DFT (PBEsol) gives AuCu₃In₂ (P-6m2, hexagonal) a mean atomic volume of 16 Å^3/atom. DFT (PBE) gives a free-standing 2D crystal of S₂Sb₂SnTe₂ a calculated smallest direct gap of 0.503 eV. DFT (r2SCAN) gives CoFe2VO6 (P-1) a maximum local spin moment of 4.000 Bohr magnetons. DFT (PBE) predicts that Ba2ScNbO6 (Pmm2) (remark: doubtful: it includes the strain energy of another functional's geometry) has a formation energy per atom of -3.1 eV/atom. PET-OMat-S (machine-learned potential) predicts that C11b NbSi₂ (biaxially strained by +0.5% in the (001) plane) (remark: without LO-TO splitting) has a highest phonon wavenumber at q = 0 (without LO–TO splitting) of 328 cm-1. DFT (PBE) gives K₂NbO₆Ta (P4/mmm, tetragonal) (+3.6% [001]/[100] shear strain) (remark: doubtful) an effective mass of electrons of 0.39 m₀. DFT (PBE) gives CrO₃Ti (R3c, rhombohedral) a maximum local spin moment of 2.023 Bohr magnetons. DFT (PBE) predicts that Al₂Ti (Cmmm, orthorhombic) (+2% strain along the [010] axis, no transverse cell relaxation) has a density of states within about 0.2 eV of the Fermi energy of 0.451 states/eV per atom, an E_strained − E_unstrained of 3.777 meV atom⁻¹ and a σ (uniaxial, tension positive) of 3.952 GPa. PET-OMat-S (machine-learned potential) predicts that AgAs₂AuSr₂ (P-6m2, hexagonal) has a C44 of 23.96 GPa. DFT-LDA predicts that rock-salt SnP (Fm-3m) has a mean atomic volume of 21 Å^3/atom. DFT (PBEsol) predicts that NiCu2 (Fm-3m) has a polycrystalline longitudinal elastic wave velocity vl of 4.353 km/s, an aggregate shear-wave velocity VS of 1.020 km/s and a θD^el of 147.0 K. rev-vdW-DF2 gives C₃GeSn₄ (P3m1, trigonal) (pressurized to 2 GPa) an a of 3.682 Å, a cell length c of 12.67 Å, a D_calc of 6.510 g/cm^3, a mean distance to the closest neighbouring atom of 2.247 Å, a minimum first-shell distance around C of 2.194 Å and a largest C–ligand distance in the first coordination shell of 2.233 Å. DFT (PBEsol) gives Si₈Ti₃Zr (C222, orthorhombic) (uniaxially strained by +2% along [100]) a mean atomic volume of 15 Å^3/atom. PBE+U predicts that RbFeSi3O8 (C2) has a magnetic moment per atom of 0.0 μB per atom. GW (G0W0@PBE) predicts that YGaAl2N4 (P3m1) (-2% uniaxial strain along [0001]) has a calculated smallest direct gap of 3.602 eV. DFT (PBEsol) gives WMo3S3Te5 (Pm) (+1.6% biaxial strain in the (001) plane, other dimensions held) a calculated smallest direct gap of 0.757 eV. DFT-LDA gives Cl₆LiNb (R-3, rhombohedral) (uniaxially strained by -0.8% along [0001]) a mh* (harmonic average over directions) of 0.983 m₀. DFT (PBE) predicts that B₅Nb₂Ta₂W (R-3m, rhombohedral) (in the Ta₂Nb₂WC₅ lattice) has a density of states within about 0.2 eV of the Fermi energy of 0.238 states/eV per atom. PBE+U predicts that CrCu₂F₇Mg (Imma, orthorhombic) has an a of 7.400 Å, a b-axis lattice constant of 10.79 Å and a cell length c of 7.242 Å. vdW-DF-C09 gives CuNi (Cmmm, orthorhombic) (remark: doubtful: it includes the strain energy of another functional's geometry) an energy per atom referenced to the CuPt-type structure of 49.57 meV atom⁻¹. Experimentally, TaN (P63/mmc) has a = 3.048, c = 4.918 Å (diffraction). Experimentally, TaN (hexagonal, P-62m) has a density of 14.36 g/cm³ (theoretical (X-ray) density). DFT (PBEsol) gives TaN (P63/mmc) a D_calc of 15.29 g/cm^3, a mean distance to the closest neighbouring atom of 2.220 Å, an a of 2.888 Å, a cell length c of 5.860 Å and a d_min(Ta–any atom) of 2.220 Å. DFT (PBE) gives N₃NbTa₂ (P-62m, hexagonal) (pressurized to 4 GPa) an electronic DOS g(EF) of 0.121 states/eV per atom. As measured, PbSnO3 (Fd-3m) has a volume of 15.39 Å³/atom (diffraction). DFT-LDA gives cubic perovskite PbSnO3 (Pm-3m) a mean atomic volume of 13 Å^3/atom. BLYP gives B₃Ca₃LiMgN₆ (R-3m, rhombohedral) a mean atomic volume of 13 Å^3/atom. HSE06@PBE gives MoS₄Se₂W₂ (P3m1, trigonal) a calculated bandgap energy of 1.2 eV. PET-MAD-S 1.6 (machine-learned potential) gives C₅Mo₂NbV₂ (I4/mmm, tetragonal) a C44 of 100.7 GPa. rev-vdW-DF2 gives Mo4Se3Te5 (Pm) a mean atomic volume of 24 Å^3/atom. MACE-MPA-0 (machine-learned potential) predicts that Br₃PSc₂ (P4/mmm, tetragonal) has a K0 of 52 GPa. DFT (PBE) gives BInSb₂ (P3m1, trigonal) a mean atomic volume of 26 Å^3/atom. HSE06@PBE gives Li8PbO6 (R-3) a calculated bandgap energy of 4.0 eV. DFT (PBEsol) predicts that GaInSb₂ (P3m1, trigonal) has a mean atomic volume of 32 Å^3/atom. DFT (r2SCAN) gives N₆NbTa₅ (Cm, monoclinic) (pressurized to 5 GPa) a mean atomic volume of 11 Å^3/atom.